First-principles data

Task: estimate the r2SCAN-L result for HfLaP2 (R-3m, #166).
Answer: atomic volume 22 Å³ per atom

Q: What does SevenNet-0 (machine-learned potential) give for PdBaS2 (Cmcm, #63) (-1% biaxial strain in the (001) plane)?
A: The atomic volume is 26 Å³ per atom.

Task: estimate the PBEsol result for ZnPb2S2Se (Cmc2_1, #36).
Answer: atomic volume 28 Å³ per atom

Q: What does MACE-MPA-0 (machine-learned potential) give for Cd2Pb2SSe3 (Cm, #8)?
A: The atomic volume is 26 Å³ per atom.

Measurements on MgO (Fm-3m) at ambient pressure find a volume of 9.33 Å³/atom (298 K, diffraction).
Q: What does HSE06 give for MgO (Pm-3m, #221) (at 4 GPa)?
A: The atomic volume is 9 Å³ per atom.

Task: estimate the PBEsol result for Sn3Mg4GeAs8 (P1, #1).
Answer: atomic volume 27 Å³ per atom

Q: What does MACE-MPA-0 (machine-learned potential) give for Ga3AuSc3Ge2 (P-62m, #189)?
A: The atomic volume is 18 Å³ per atom.

Task: estimate the r2SCAN result for ReCr8 (I4/mmm).
Answer: atomic volume 12 Å³ per atom

When GaCl3 (C2/m) at ambient pressure is measured, the volume is 29.31 Å³/atom (diffraction).
Task: estimate the vdW-DF3-opt2 result for GaCl3 (P-1) (at 8 GPa).
Answer: atomic volume 20 Å³ per atom

Task: estimate the r2SCAN result for ZnSr2BN3 (P4/mmm, #123).
Answer: atomic volume 16 Å³ per atom

Task: estimate the PBEsol result for SnIn2Au4 (R-3m, #166).
Answer: atomic volume 21 Å³ per atom

Q: What does MACE-MPA-0+D3(BJ) (machine-learned potential) give for MgHgPb2As4 (I-4)?
A: The atomic volume is 29 Å³ per atom.

As measured, NbN (Fm-3m) has a volume of 10.50 Å³/atom (diffraction).
Q: What does PET-OMat-S (machine-learned potential) give for ε-NbN?
A: The atomic volume is 11 Å³ per atom.

Task: estimate the r2SCAN result for VCu8 (I4/mmm) (remark: not the ground state).
Answer: atomic volume 12 Å³ per atom

Q: What does HSE06 give for CoV3 (Pm-3n, #223) (-3% uniaxial strain along [001])?
A: The atomic volume is 12 Å³ per atom.

As measured, ZnTe (F-43m) at ambient pressure has a volume of 28.22 Å³/atom (diffraction).
Q: What does SevenNet-l3i5 (machine-learned potential) give for ZnTe (P6_422, #181) (at 8 GPa)?
A: The atomic volume is 24 Å³ per atom.

Q: What does r2SCAN+rVV10 give for Pb2CdO2Cl2 (C2/m, #12)?
A: The atomic volume is 21 Å³ per atom.

As measured, unstrained AgC2N3 (Pnma) has a volume of 14.53 Å³/atom (diffraction).
Q: What does SevenNet-l3i5 (machine-learned potential) give for AgC2N3 (Pnma, #62) (+1.5% biaxial strain in the (001) plane) (remark: doubtful: it relaxed to a cell whose proportions differ from the given one's by over 8%)?
A: The atomic volume is 18 Å³ per atom.

Task: estimate the SevenNet-l3i5 (machine-learned potential) result for Rh2CrCa (P4/mmm, #123) (at 6 GPa).
Answer: atomic volume 16 Å³ per atom

As measured, ZnO (P63mc) has a volume of 11.80 Å³/atom (diffraction).
Task: estimate the WC result for ZnO (Pm-3m).
Answer: atomic volume 9 Å³ per atom

Task: estimate the rev-vdW-DF2 result for SnHf4Se5Te5 (P3m1, #156).
Answer: atomic volume 28 Å³ per atom

Q: What does PBEsol give for Ga4In3SbAs6 (Cm, #8) (-2% biaxial strain in the (001) plane)?
A: The atomic volume is 25 Å³ per atom.

Task: estimate the HSE06 result for CdLi2SiS2Se2 (C2, #5).
Answer: atomic volume 22 Å³ per atom

Q: What does r2SCAN give for Mg3HgZn4Se8 (P3m1) (-2% biaxial strain in the (0001) plane)?
A: The atomic volume is 24 Å³ per atom.

Q: What does SevenNet-l3i5 (machine-learned potential) give for IrPbBaGe2 (I4mm, #107)?
A: The atomic volume is 25 Å³ per atom.

Task: estimate the r2SCAN result for TaPb2ScO6 (P4/mbm, #127) (-3% uniaxial strain along [100]).
Answer: atomic volume 13 Å³ per atom

Q: What does vdW-DF-C09 give for Na2ZnSiTe4 (I-4) (remark: doubtful: it relaxed to a cell whose proportions differ from the given one's by over 8%)?
A: The atomic volume is 31 Å³ per atom.

Task: estimate the r2SCAN result for PdFeCaSi2 (I-4m2, #119).
Answer: atomic volume 16 Å³ per atom

Q: What does r2SCAN give for Sc5FeAg4 (P4/mmm)?
A: The atomic volume is 19 Å³ per atom.

Q: What does PET-OMat-S (machine-learned potential) give for LaZnGa (Ima2)?
A: The atomic volume is 23 Å³ per atom.

Q: What does r2SCAN give for VLiTe2 (P6_3/mmc, #194)?
A: The atomic volume is 22 Å³ per atom.

Task: estimate the PET-MAD-S 1.6 (machine-learned potential) result for ordered Hf0.75Zr0.25N (Pm-3m, #221).
Answer: atomic volume 12 Å³ per atom